{"compound": "SrMg2Rh", "space_group": "R3m", "system": "Cd substituting for Mg (site 1 of 2), 1 in 16", "method": "HSE06 hybrid DFT", "near-Fermi-level density of states (DOS, window half-width ≈ 0.4 eV) [states/eV per atom]": 0.389}
{"compound": "NbCo3Al2", "space_group": "No. 123", "method": "r2SCAN+rVV10", "near-Fermi-level density of states (DOS, window half-width ≈ 0.4 eV) [states/eV per atom]": 0.515}
{"compound": "CaLaPd5P2", "space_group": "No. 123", "system": "Sr-on-Ca substitution, 1 out of 4", "method": "vdW-DF2", "near-Fermi-level density of states (DOS, window half-width ≈ 0.4 eV) [states/eV per atom]": 0.272}
{"compound": "Yb5Cu2Cd", "space_group": "I4/mcm", "system": "neutral Cd vacancy, 32-atom cell", "method": "r2SCAN meta-GGA", "remark": "doubtful: the average over energy may be far from the value at the Fermi level itself, and can even change the other way", "near-Fermi-level density of states (DOS, window half-width ≈ 0.4 eV) [states/eV per atom]": 6.642}
{"compound": "In2BPAs2", "space_group": "No. 44", "system": "neutral As antisite on the P site, supercell of 30 atoms", "method": "r2SCAN meta-GGA", "near-Fermi-level density of states (DOS, window half-width ≈ 0.4 eV) [states/eV per atom]": 0.062}
{"compound": "Y8CP3S4", "space_group": "No. 166", "method": "r2SCAN+SOC", "near-Fermi-level density of states (DOS, window half-width ≈ 0.4 eV) [states/eV per atom]": 0.263}
{"compound": "Ti3Mo2Co", "space_group": "No. 123", "method": "DFT (PBEsol)", "near-Fermi-level density of states (DOS, window half-width ≈ 0.4 eV) [states/eV per atom]": 1.085, "degree of spin polarisation around E_F [%]": -0.76, "largest local magnetic moment (spin contribution) [μB]": 0.384}
{"compound": "Mn3Sn", "space_group": "No. 225", "method": "MS1", "remark": "not the ground state", "near-Fermi-level density of states (DOS, window half-width ≈ 0.4 eV) [states/eV per atom]": 0.932, "degree of spin polarisation around E_F [%]": -57.91, "largest local magnetic moment (spin contribution) [μB]": 3.755, "observed": "Mn3Sn (P63/mmc): ordered moment = 2.54 μB (single crystal, for Mn, single-crystal neutron diffraction at 300 K)"}
{"compound": "In4BiSb3O8", "space_group": "No. 166", "method": "DFT-LDA", "remark": "doubtful", "near-Fermi-level density of states (DOS, window half-width ≈ 0.4 eV) [states/eV per atom]": 0.181}
{"compound": "Mg8In", "space_group": "No. 139", "method": "DFT-LDA", "near-Fermi-level density of states (DOS, window half-width ≈ 0.4 eV) [states/eV per atom]": 0.367}
{"compound": "Cu3Au-type PdCu3", "system": "Zr-on-Pd substitution, 1 out of 8", "method": "HSE06 hybrid DFT", "near-Fermi-level density of states (DOS, window half-width ≈ 0.4 eV) [states/eV per atom]": 0.267}
{"compound": "VGa2O4", "space_group": "No. 74", "system": "neutral interstitial O, supercell of 28 atoms", "method": "HSE06 hybrid DFT", "near-Fermi-level density of states (DOS, window half-width ≈ 0.4 eV) [states/eV per atom]": 0.015, "net magnetic moment of the simulation cell (spin only) [μB]": 0.000, "largest local magnetic moment (spin contribution) [μB]": 2.266}